DFT results

Q: What does DFT (PBEsol) give for alpha-ZrSi in Pnma, no. 62?
A: The volume is 17.3 Å³ per atom.
In experiments on it, the volume is 17.41 Å³/atom (diffraction).

Q: What does PET-OMAD-S (machine-learned potential) give for Ga5P2As3 in Imm2 (+1% uniaxial strain along [010])?
A: The volume is 21.7 Å³ per atom.

Task: estimate the DFT (PBEsol) result for Hf<sub>2</sub>NbN<sub>3</sub> in P-3m1, no. 164.
Answer: volume 11.0 Å³ per atom

Task: estimate the PBE+U result for Cs<sub>2</sub>V<sub>2</sub>OF<sub>10</sub> in P2/c, no. 13.
Answer: largest spin moment on one atom 0.000 μB

Q: What does r2SCAN meta-GGA give for ordered Ge<sub>0.25</sub>Si<sub>0.75</sub>O<sub>2</sub> in Immm, no. 71 (+1.5% shear strain between [010] and [001])?
A: The hole mass (harmonic mean over directions) is 1.323 m_e.

Task: estimate the DFT (PBE) result for Cs<sub>2</sub>AuAlI<sub>6</sub> in P4/mmm, no. 123.
Answer: volume 40.9 Å³ per atom

Q: What does PBE+rVV10L give for ordered TiSi<sub>0.25</sub>Ge<sub>0.75</sub> in Cm, no. 8 (remark: doubtful: it includes the strain energy of another functional's geometry)?
A: The formation energy is -0.46 eV per atom.

Q: What does mBJ give for ordered In<sub>0.75</sub>Al<sub>0.25</sub>Sb in P3m1, no. 156?
A: The calculated smallest direct gap is 0.699 eV.

Task: estimate the PBE+D3(BJ) result for Ga3PAs2 in Cm (+2.4% uniaxial strain along [001]).
Answer: hole mass (harmonic mean over directions) 0.130 m_e, energy relative to the unstrained cell 3.813 meV/atom and uniaxial stress, positive in tension 2.324 GPa

Q: What does PET-MAD-S 1.6 (machine-learned potential) give for ordered Sn<sub>0.5</sub>Ge<sub>0.5</sub>O<sub>2</sub> in Cmmm, no. 65 (+4.5% uniaxial strain along [100])?
A: The energy relative to the unstrained cell is 22.09 meV/atom and the uniaxial stress, positive in tension is 14.15 GPa.

Task: estimate the DFT (PBE) result for ZrTaCu<sub>2</sub> in P4mm, no. 99 (at 4 GPa).
Answer: density of states within about 0.4 eV of the Fermi level 0.859 states/eV per atom

Task: estimate the GFN1-xTB (tight binding) result for WS<sub>2</sub> in P6<sub>3</sub>/mmc, no. 194 (+1.2% biaxial strain in the (0001) plane).
Answer: volume 17.4 Å³ per atom
In experiments on unstrained WS2 (P63/mmc), the volume is 17.68 Å³/atom (diffraction).